- Co₄P₆N₁₂O (I4̄3m, no. 217): r²SCAN (remark: not the ground state) electron band mass 1.97 m_0
- CoPt₂Pd₂ (I4/mmm, no. 139): GGA-PBEsol average volume per atom 14 A^3/atom
- SrY₂Te₄ (P2/m, no. 10): WC hole effective mass (harmonic mean over directions) 0.290 m_0
- Sn₅STe₄ (R3m, no. 160), +3% biaxial strain in the (11-20) plane, other dimensions held: HSE calculated band gap 0.2 eV
- Mg₅RhCu (P4/mmm, no. 123): AM05 calculated band gap 0.0 eV
- Al8P5As3 (Amm2), Amm2 order with 54% unlike pairs: HSE calculated band gap 2.0 eV
- C15 TaCr₂: MN12-SX calculated band gap 0.0 eV
- W₃Te₄ (P6₃/m, no. 176): r2SCAN+SOC (remark: doubtful: it includes the strain energy of another functional's geometry) ΔE_f 0.3 eV per atom
- Fr₈Pd₄SbAs₃ (Imm2, no. 44): PET-MAD-S 1.6 (machine-learned potential) average volume per atom 37 A^3/atom
- GaAl₄N₂P₃ (R3m, no. 160): PET-OMat-S (machine-learned potential) ΔE_f -0.5 eV per atom
- LaSO (Cmce, no. 64), -3.6% biaxial strain in the (010) plane: SCAN E_strain 29.52 meV atom⁻¹, direction-averaged in-plane stress σ_ip (positive for tension) -6.902 GPa
- TiSTe (P3m1, no. 156), +3.6% biaxial strain in the (0001) plane, other dimensions held: r2SCAN+D3(BJ) (remark: doubtful: the gap is so narrow that the bands may be crossed or inverted) calculated band gap 0.0 eV
- Mn₂SiSe₄ (I4̄2m, no. 121): PET-OMat-S (machine-learned potential) (remark: doubtful: it relaxed to a cell whose proportions differ from the given one's by over 8%) softest optical mode frequency at q = 0 (negative if unstable) 62.58 1/cm
- molybdic oxide (P6₃, no. 173): rSCAN hole effective mass (harmonic mean over directions) 7.252 m_0
- HfNiGa (P6̄2m, no. 189), +3% biaxial strain in the (0001) plane: SCAN mean density of states in a window of roughly ±0.2 eV centred on E_F 0.414 states/eV per atom
- tellurium (R3̄, no. 148), at 0.5 GPa: HSE calculated smallest valence-to-conduction band gap at the same k-point 1.295 eV [experiment: Te (P3221) at ambient pressure: band gap 0.33 eV]
- TiCo2Sn (P4/mmm), +0.5% biaxial strain in the (001) plane: r²SCAN mean density of states in a window of roughly ±0.2 eV centred on E_F 0.201 states/eV per atom, avg. Fermi velocity v_F 5.455 10⁵ m/s, spin polarization near the Fermi level 76.99 %, largest single-site spin moment (m_max) 1.300 μ_B, E_strain 0.643 meV atom⁻¹, direction-averaged in-plane stress σ_ip (positive for tension) 1.400 GPa [experiment: unstrained TiCo2Sn (Fm-3m): ordered moment 1.03 μB (for Co, Moment per Co)]
- PbSeS (P2/m, no. 10): HSE calculated band gap 0.9 eV
- C₆H₆N₂O₂Te (P1̄, no. 2), at 2 GPa: r2SCAN+D3(BJ) lattice parameter a 4.762 Å, unit cell dimension b 5.698 Å, c 12.87 Å, mass per unit volume 2.569 g cm⁻³, average distance from each atom to its closest neighbor 1.183 Å, minimum first-shell coordination distance d_min of C 1.078 Å
- Y₄Hf₃ (I4/mmm, no. 139): BEEF-vdW average volume per atom 27 A^3/atom
- Ni₂CuAl (P4/mmm, no. 123): GGA-PBEsol θ_D from the mean sound velocity 511.2 K
- cubic perovskite barium titanium oxide, at 16 GPa: GGA-PBEsol electron band mass 0.52 m_0 [experiment: BaTiO3 (P4mm) at ambient pressure: electron mass 6.5 m_e]
- SrLi₂S₂ (I4₁/amd, no. 141): revPBE0 calculated band gap 4.8 eV
- RbLiPtF₆ (P3̄1c, no. 163): r²SCAN average volume per atom 16 A^3/atom